When LiO3V [R3c, #161] is calculated with r2SCAN, the computed band gap is 2.71 eV. Experimentally, LiO3V (C2/c) has a band gap of 3.1 eV (powder, 295 K, diffuse reflectance).
We ran r²SCAN+rVV10 on In27Rb8Sb19 [R3, #146] and found that its bulk modulus is 36 GPa.
We ran r²SCAN+U on Bi7Mo7O30 [R3, #146] and found that its volume is 13.6 Å³ per atom.
When AlBe3CuO5 [R3m, #160] is calculated with r2SCAN, the Debye mean of the sound speeds is 6.07 km/s, the highest sound speed in any direction is 11.51 km/s, the lowest sound speed in any direction is 4.47 km/s, the acoustic impedance of a polycrystal is 39.3 MRayl and the least lattice thermal conductivity at 300 K by Cahill's model is 1.79 W/(m K).
We ran Boltzmann transport at a constant relaxation time (r²SCAN's bands fitted to HSE06's, with spin-orbit coupling) on NbS3Tl [Pnma, #62] (temperature: 600, bands: hse06, doping: 19) and found that its Seebeck coefficient with 10¹⁹ electrons per cm³ at 600 K from the bands alone is -452 μV/K, its conductivity mass with 10¹⁹ electrons per cm³ at 600 K is 1.05 mₑ, its complexity factor with 10¹⁹ electrons per cm³ at 600 K is 2.0, its peak power factor with electrons at 600 K for 10 fs is 22.0 μW/(cm K²), its peak power factor with electrons at 600 K for 10 fs along the best axis is 61.2 μW/(cm K²) and its ratio of the best axis's peak power factor with electrons at 600 K to the worst axis's at that doping is 45.9.
We ran r²SCAN+U on NNbO3Ti [Amm2, #38] and found that its energy of formation is -2.58 eV per atom.
We ran HSE06 on CuGaSeTe [Cc, #9] and found that its computed least direct gap is 1.36 eV. Experiment gives CuGaSeTe (I-42d) a band gap of 1.4 eV (film, optical transmittance and reflectance).
When a (10-14)-oriented N16W4Y7Zr surface [R-3m, #166] is calculated with r2SCAN, the surface energy is 1.35 J/m².
When IrSb [P63/mmc, #194] is calculated with r2SCAN, the net moment is 0.00 μB per atom.
We ran r2SCAN on Ta4CrSi3 [I4/mcm] (no spin) and found that its volume is 14.9 Å³ per atom.
We ran r2SCAN on C4Cd3Ti7 [R-3m, #166] and found that its bulk modulus is 133 GPa.
When Pt2Te3 [P63/mmc, #194] is calculated with r²SCAN+D4, the volume is 23.5 Å³ per atom. In experiments on Pt2Te3 (R-3m), the volume is 23.54 Å³/atom (diffraction).
We ran r2SCAN on the (100) surface of HfMnCo4Al2 [P4/mmm] and found that its surface energy is 2.29 J/m².
When BeI4Sr [Pnna, #52] is calculated with r²SCAN+rVV10, the lattice thermal conductivity in its best direction at 300 K by the Boltzmann equation in r2SCAN is 0.77 W/(m K).
We ran r²SCAN with the coupling to phonons on TiFe8Ru2Si9 [R-3m] (spin-orbit: if heavy) and found that its Sommerfeld coefficient γ in r2SCAN, with any correction for spin-orbit coupling is 4.96 mJ/(mol K²).
When a (010)-oriented AlGaS3 surface [Cm, #8] is calculated with r²SCAN+rVV10, the ionization potential is 6.62 eV.
We ran r2SCAN on K3Pb5ThF17 [P1] and found that its net moment is 0.00 μB per atom.
When a (331)-oriented Ni2O7Y2 surface [Fd-3m, #227] (no spin) is calculated with r2SCAN (remark: may be polar), the surface energy is 1.54 J/m².
We ran r²SCANh, of the electrons alone, at long wavelengths on Be2O8Ti3 [C2/m, #12] and found that its birefringence is 0.431 and its refractive index is 2.224.
When HfO11Ta2Zr2 [C2, #5] is calculated with r2SCAN, the net moment is 0.00 μB per atom.
We ran r²SCANh on CaSnSe2 [I41/amd] and found that its net moment is 0.00 μB per atom.
When AuBa2Bi [Fm-3m, #225] (temperature: 300, bands: hse06, carriers: holes, doping: 19) is calculated with perturbation theory (r²SCAN), the electronic permittivity, as AMSET was given it is 17.4.
When IrBe [P-6m2] is calculated with r²SCAN, harmonic, the lowest optical phonon at Γ (negative if imaginary) by r2SCAN is 372 cm⁻¹, the highest phonon at Γ without the LO shift by r2SCAN is 544 cm⁻¹, the lowest phonon among the waves that double the cell (negative if imaginary) by r2SCAN is 66 cm⁻¹, the most imaginary phonon (negative, or 0 if there is none) by r2SCAN is 0 cm⁻¹, the top of the phonon spectrum by r2SCAN is 679 cm⁻¹ and the mean phonon frequency by r2SCAN is 285 cm⁻¹.
We ran r²SCAN+rVV10 on the (11-22) surface of GaSi4As [P63mc] (remark: may be polar) and found that its surface energy is 1.47 J/m².